First-principles data

With DFT-PBEsol, we obtain for Na₃CuO₃ (space group P4₂/mnm, no. 136) ((110)-plane biaxial strain: -0.75%) a volume of 13.2 Å³ per atom. Experiment gives unstrained Na3CuO3 (Cmce) a volume of 12.85 Å³/atom (diffraction).

Calculations on CaBrCl (space group P2/m, no. 10) ((001)-plane biaxial strain: +1.2%) with PBE+D3(BJ) yield a mean electron effective mass of 0.80 electron masses.

Calculations on MnPtNiIn (space group F-43m, no. 216) with DFT-PBEsol yield a volume of 14.7 Å³ per atom.

Calculations on KScSn2O6 (space group P4/mmm) with DFT-PBE yield a density of 5.254 g/cm³, a mean distance to the nearest neighbour of 2.174 Å, a lattice constant a of 4.029 Å, a lattice constant c of 8.128 Å and a mean distance from the Sn site to its 6 nearest neighbours of 2.044 Å.

With DFT-PBEsol, we obtain for W₃Mo₅N₈ (space group C2/m, no. 12) a bulk modulus of 393 GPa.

Calculations on 3C-SiC (uniaxially strained by -0.5% along [001]) with vdW-DF-cx (remark: doubtful: the result may have an error that comes from the set-up or the analysis) yield a mean electron effective mass of 0.30 electron masses. As measured, unstrained SiC (zincblende, F-43m) has an electron mass of 0.31 m_e.

Calculations on FeGa3 (space group P42/mnm) (-1.2% biaxial strain in the (001) plane) with LAK yield a mean electron effective mass of 0.92 electron masses.

Calculations on Eu₂BO₃I (space group P2₁/c, no. 14) with PBE+U yield a volume of 19.6 Å³ per atom.

With DFT-PBE, we obtain for Ga₅NP₃As (space group Cm, no. 8) a density of states within about 0.2 eV of the Fermi level of 0.009 states/eV per atom.

With PET-MAD-S 1.6 (machine-learned potential), we obtain for GaAl₂PAs₂ (space group Imm2, no. 44) a volume of 22.0 Å³ per atom.

Calculations on PdNi3Ge2Si2 (space group Pm) with DFT-PBEsol yield a density of states within about 0.2 eV of the Fermi level of 0.298 states/eV per atom.

With DFT-PBEsol, we obtain for Ho2O2S (space group P-3m1) a largest spin moment on one atom of 3.826 μB. In experiments on it, the ordered moment is 7.9 μB (for Ho, 1.5 K).

Calculations on Li₂Ta₂P₃Cl₃ (space group Amm2, no. 38) with PET-OMat-S (machine-learned potential) yield a formation energy of -0.67 eV per atom.

Calculations on B2 CoAl (space group Pm-3m, no. 221) with DFT-PBE yield a density of states within about 0.2 eV of the Fermi level of 0.436 states/eV per atom.

With DFT-PBE, we obtain for HgBi₂O₆ (space group P4₂/mnm, no. 136) (remark: doubtful) a density of states within about 0.4 eV of the Fermi level of 0.247 states/eV per atom.

With SevenNet-l3i5 (machine-learned potential), we obtain for CoNi₂Si₆ (space group I4/mmm, no. 139) ((110)-plane biaxial strain: +0.5%) a volume of 13.1 Å³ per atom.

With DFT-PBE, we obtain for Fe2PdNiB2 (space group Fmm2) a density of 8.379 g/cm³, a mean distance to the nearest neighbour of 2.197 Å, a lattice constant a of 4.373 Å, a lattice constant b of 7.300 Å, a lattice constant c of 7.410 Å and a mean distance from the Pd site to its 15 nearest neighbours of 2.571 Å.

Calculations on Li₄CaCdSn₂ (space group R-3m, no. 166) with MACE-MPA-0 (machine-learned potential) yield a formation energy of -0.40 eV per atom.

Calculations on InN (+2.4% [0001] uniaxial strain, lateral dimensions fixed) with HSEsol yield a calculated band gap of 0.53 eV. Measurements on unstrained InN (wurtzite, P63mc) find a band gap of 0.7 eV (298 K, approximate).

With DFT-PBEsol, we obtain for Pt2InBi (space group Pmn21) a volume of 19.9 Å³ per atom.

Calculations on SnSi₂Ge₃ (space group P3m1, no. 156) (uniaxially strained by +1% along [0001]) with DFT-PBEsol yield a lattice constant a of 4.047 Å, a lattice constant c of 10.07 Å, a density of 4.567 g/cm³, a mean distance to the nearest neighbour of 2.446 Å, a shortest distance from Sn to its first shell of neighbours of 2.559 Å and a longest distance from Sn to its first shell of neighbours of 2.655 Å.

With RPBE, we obtain for NiCu₂ (space group Fm-3m, no. 225) a formation energy of 0.53 eV per atom.

With DFT-PBEsol, we obtain for anti-CdCl2-type Cs₂O a volume of 33.8 Å³ per atom. As measured, Cs2O (R-3m) has a volume of 33.10 Å³/atom (diffraction).

Calculations on dhcp La (initially P63/mmc) with DFT-PBEsol yield an elastic Debye temperature of 171.7 K. In experiments on it, the Debye temperature is 150 K (compiled low-temperature limit).

Calculations on ζ′-Au₅Sn with PBE+D3(BJ) (remark: doubtful: it includes the strain energy of another functional's geometry) yield a formation energy of -0.07 eV per atom. In the lab, Au5Sn (R32) shows a formation enthalpy of -34.8 kJ/mol (ζ′, hcp).

With DFT-PBE, we obtain for Pt₅Ni₃Ge₂Si₆ (space group Pm, no. 6) (uniaxially strained by +1.2% along [100]) a volume of 14.6 Å³ per atom.

Calculations on MgGa₂O₄ (space group R3m, no. 160) with DFT-PBE yield a volume of 10.7 Å³ per atom.

With DFT-PBE, we obtain for In₂GaN₃ (space group Imm2, no. 44) a density of 6.497 g/cm³, a mean distance to the nearest neighbour of 2.044 Å, a lattice constant a of 3.439 Å, a lattice constant b of 10.36 Å, a lattice constant c of 4.898 Å and a mean distance from the N site to its 4 nearest neighbours of 2.117 Å.

Calculations on delta-HfN ((001)-plane biaxial strain: -1.5%, cell clamped out of plane) with DFT-r2SCAN yield a calculated band gap of 0.00 eV. Experimentally, unstrained HfN (Fm-3m) has a band gap of 0 eV (a metal, no gap).

With SevenNet-l3i5 (machine-learned potential), we obtain for GeTi₂O₆ (space group C2, no. 5) (remark: without LO-TO splitting) a highest zone-center phonon frequency of 959 cm⁻¹.

With MACE-MPA-0 (machine-learned potential), we obtain for Zr₅CuPb₃ (space group P6₃/mcm, no. 193) ((0001)-plane biaxial strain: -1%) an energy relative to the unstrained cell of 3.677 meV/atom and a mean in-plane stress, positive in tension of -2.665 GPa.

With DFT-PBEsol, we obtain for LiAgP₂S₆ (space group C2, no. 5) ((010)-plane biaxial strain: -1%) a mean electron effective mass of 1.81 electron masses.